Computed values

At the DFT-HSE06 level, AlB3N2As2 (Cmm2) shows a density of states within about 0.4 eV of the Fermi level of 0.176 states/eV per atom and a highest zone-centre vibration of the computed cell of 849.9 cm⁻¹.

According to DFT (LDA), BaYAg4 (C2/m) has a density of states within about 0.4 eV of the Fermi level of 0.603 states/eV per atom.

At the DFT-r2SCAN level, FeCo2AlC (P4/mmm) shows a density of states within about 0.4 eV of the Fermi level of 0.560 states/eV per atom, a spin polarisation near the Fermi level of -33.89 % and a largest spin moment on one atom of 2.113 μB.

At the DFT (LDA) level, V2TiReS8 (Pmm2) shows a density of states within about 0.4 eV of the Fermi level of 0.356 states/eV per atom, a spin polarisation near the Fermi level of 9.64 % and a largest spin moment on one atom of 0.562 μB.

At the DFT-HSE06 level, La4Zn4As3P (Imm2) shows a density of states within about 0.4 eV of the Fermi level of 0.270 states/eV per atom and an energy of mixing from LaZnAs and LaZnP in the P63/mmc structure of 3.558 meV/atom.

According to DFT (LDA), Mo (Im-3m) has a density of states within about 0.4 eV of the Fermi level of 0.644 states/eV per atom, a shear modulus (Hill average) of 128.0 GPa, a Young's modulus (Hill average) of 335.2 GPa, an elastic constant C11 of 513.1 GPa, an elastic constant C12 of 182.1 GPa and an elastic constant C44 of 107.7 GPa. When Mo (Im-3m) is measured, the shear modulus is 126 GPa (bcc), the Young's modulus is 324 GPa (wire), the C11 is 465 GPa (body-centered cubic, quoted earlier experiment), the C12 is 176 GPa (bcc, single crystal, 298 K) and the C44 is 110 GPa (bcc).

According to rev-vdW-DF2, ZnHgAl (P4/nmm) (remark: doubtful) has a density of states within about 0.4 eV of the Fermi level of 0.312 states/eV per atom.

At the mBEEF level, Ta2Nb3WC4 (Pm) shows a density of states within about 0.4 eV of the Fermi level of 0.429 states/eV per atom.